First-principles data

## TaNi in Pmma
vdW-DF3-opt2 results
calculated band gap: 0.00 eV

## HfSnTe4 in P3m1, 2 + 2 superlattice
r²SCAN results
calculated band gap: 0.00 eV

## trigonal In$_{4}$Bi in P$\bar{3}$m1
HSE results
calculated band gap: 0.00 eV

## monoclinic ordered Al$_{0.25}$In$_{0.25}$Ga$_{0.5}$As in Pc, SL with (m, n) = (2, 2)
GGA-PBEsol results
calculated band gap: 0.28 eV

## TaNbZn4Tl2 in P4/mmm, 2 + 2 superlattice
r²SCAN results
calculated band gap: 0.00 eV

## Ba2ZrTiO6 in P4/mmm, 1 + 1 superlattice
PBEsol0 results
calculated band gap: 4.00 eV
measured: Ba2ZrTiO6 (alloy, Pm-3m): band gap 3.3 eV (diffuse reflectance)

## wurtzite cadmium telluride
HSE12 results
calculated band gap: 1.85 eV
measured: CdTe (hexagonal, P63mc): optical gap 1.41 eV (SILAR-grown polycrystalline film, 272 nm thick, grain size about 22 nm)

## Zn4SSe3 in I-42m
HSE results
calculated band gap: 2.54 eV